Computed values

Ca5Sn3H (Fmmm), Cd substituting for Ca (4-fold site), 1 in 20 by r²SCAN => substitution energy E_sub 0.86 eV
AlSc2YN4 (C2/m), neutral vacant Sc site, periodic cell with 32 atoms by HSE06 (remark: doubtful: the moment doesn't fit the electron count, so bands are partly filled on this k-mesh) => computed largest spacing between adjacent energy levels near the Fermi level 0.824 eV, computed highest occupied to lowest unoccupied eigenvalue gap 0.000 eV, total magnetic moment per cell 2.25 μB, max. atomic spin moment m_s 0.501 μB
MgScZr2, (110) film, about 9 Å thick, with Zn for the outermost Mg by vdW-DF2 => vacuum work function 2.86 eV
InRh3(100) surface (Pmmn), film thickness 6.8 Å by HSE06 (remark: doubtful: it includes the strain energy of another functional's geometry) => surface formation energy 1.54 J/m^2
SnMn3C (Cmcm) by PBEsol => electronic density of states near the Fermi level (within about 0.4 eV) 0.733 states/eV per atom, near-E_F spin polarization -24.01 %, VRH shear modulus G 64.39 GPa, modulus of elasticity (Hill average) 170.6 GPa, Γ-point frequency of the computational cell's topmost phonon branch 673.2 1/cm, max. atomic spin moment m_s 2.568 μB; vs measured: SnMn3C (cubic antiperovskite, Pm-3m): ordered moment 2.4 μB (powder, for Mn, neutron diffraction)
Ta3WO6 (R3) by r²SCAN => a-axis length 4.814 angstrom, c 16.82 angstrom
delafossite AgInO2 (R-3m), Ir substituting for In, 1 in 7 by HSE06 (remark: doubtful: it includes the strain energy of another functional's geometry) => substitution energy E_sub 2.47 eV
V3W3Mo2 (Immm) by PET-OMat-S (machine-learned potential) (remark: without LO-TO splitting) => maximum zone-center phonon frequency (no LO-TO splitting) 289 1/cm
BaYPt2P2 (P-3m1), neutral Y vacancy, 24-atom cell, from the pure elements by mBEEF (remark: doubtful: it includes the strain energy of another functional's geometry) => formation enthalpy 5.55 eV
TaCrN (P31m), (10-10) surface, 8.7 Å film by HISS (remark: doubtful: this k-mesh is coarse for a metal) => vacuum work function 3.73 eV
L12 Co3V by LDA => electronic density of states near the Fermi level (within about 0.4 eV) 1.044 states/eV per atom
SnInSe3 (P-31m), 2D form, 1L by r2SCAN+rVV10 => formation enthalpy -0.42 eV atom⁻¹
Hf4InGaN2 (P-6m2), (11-20) surface, 8.0 Å film by r2SCAN+SOC => vacuum work function 3.40 eV
CuAl2-type Ta2Ni (I4/mcm), Au substituting for Ni, 1 in 8 by PBEsol => electronic density of states near the Fermi level (within about 0.4 eV) 0.882 states/eV per atom
Pd7Sc3(100) surface (C2/m), film thickness 7.0 Å by BEEF-vdW (remark: doubtful: it includes the strain energy of another functional's geometry) => surface formation energy 1.41 J/m^2
FeZnNa2F6 (Amm2) by PBEsol => V/N 11.5 Å3/atom